{"formula": "Cu2InAlSe2S2", "sg": "P1", "xc": "r2SCAN+rVV10", "volume [Å³ per atom]": 21}
{"formula": "Zr2PS2", "sg": "R-3m", "xc": "r2SCAN", "volume [Å³ per atom]": 22}
{"formula": "InSb3Te6", "sg": "P21/m", "xc": "r2SCAN+rVV10", "volume [Å³ per atom]": 33}
{"formula": "Tl3Pb", "sg": "P63/mmc", "xc": "r2SCAN", "volume [Å³ per atom]": 30}
{"formula": "LaAu8Bi3", "sg": "R3m", "xc": "r2SCAN", "volume [Å³ per atom]": 22}
{"formula": "In5Se8", "sg": "F-43m", "xc": "r2SCAN+rVV10", "volume [Å³ per atom]": 27}
{"formula": "BiSe2 (bismuth diselenide)", "sg": "C2/m", "xc": "r2SCAN+rVV10", "volume [Å³ per atom]": 28}
{"formula": "La3Ir2O", "sg": "C2/c", "xc": "r2SCAN", "volume [Å³ per atom]": 24}
{"formula": "La2Cu2Tl", "sg": "Cmmm", "xc": "PBEsol", "volume [Å³ per atom]": 24}
{"formula": "AgIn3P2Se2", "sg": "P-4m2", "xc": "r2SCAN+rVV10", "volume [Å³ per atom]": 27}
{"formula": "SnGe7Te8", "sg": "R3m", "xc": "r2SCAN+rVV10", "volume [Å³ per atom]": 28}
{"formula": "monoclinic lithium sulphate", "xc": "r2SCAN+rVV10", "volume [Å³ per atom]": 11, "lab value": "volume 11.70 Å³/atom (diffraction)"}
{"formula": "ScNb2B6", "sg": "P6/mmm", "xc": "r2SCAN", "volume [Å³ per atom]": 9}
{"formula": "ZnInAsSe", "sg": "Pmn21", "xc": "r2SCAN+rVV10", "volume [Å³ per atom]": 25}
{"formula": "Li3FeV4O12", "sg": "C2", "xc": "r2SCAN+U", "volume [Å³ per atom]": 11}
{"formula": "AlB2-type thorium disilicide", "xc": "r2SCAN", "volume [Å³ per atom]": 20, "lab value": "volume 20.38 Å³/atom (diffraction)"}
{"formula": "chalcopyrite silver aluminum disulfide", "xc": "r2SCAN", "volume [Å³ per atom]": 21, "lab value": "volume 20.80 Å³/atom (diffraction)"}
{"formula": "AsHS2", "sg": "Pna21", "xc": "PBEsol", "volume [Å³ per atom]": 18}
{"formula": "ScRh5", "sg": "Cmmm", "xc": "r2SCAN+rVV10", "volume [Å³ per atom]": 14}
{"formula": "IrZn", "sg": "P-6m2", "xc": "r2SCAN", "volume [Å³ per atom]": 14}
{"formula": "scheelite-type calcium selenate", "xc": "r2SCAN+rVV10", "volume [Å³ per atom]": 12}
{"formula": "MnNiSi2", "sg": "P21", "xc": "r2SCAN", "volume [Å³ per atom]": 11}
{"formula": "RuIn2Sn2", "sg": "C2/m", "xc": "r2SCAN+rVV10", "volume [Å³ per atom]": 23}
{"formula": "KGdO2", "sg": "R-3m", "xc": "r2SCAN", "volume [Å³ per atom]": 17}